Compound, Space group, System, Functional, Remark, Result, lab value
LiLaO2, P4/nmm, -, DFT-PBEsol, -, cell volume per atom 14.2 A^3/atom, -
CO2 phase III, -, at 6 GPa, BEEF-vdW, without LO-TO splitting, highest Γ-point phonon frequency 2392 1/cm, "CO2 (alpha-CO2 (cubic), Pa-3): highest zone-centre phonon 2344 cm⁻¹ (film, 65 K, infrared transmission spectroscopy)"
PuIr3B2, P6/mmm, +1.6% biaxial strain in the (0001) plane, DFT-r2SCAN, -, magnetic moment 0.88 Bohr magnetons per atom, -
Mo4WAl, C2/m, +1% biaxial strain in the (001) plane, SevenNet-l3i5 (machine-learned potential), -, strain energy 2.557 meV atom⁻¹; mean in-plane stress σ∥ (positive = tensile) 2.596 GPa, -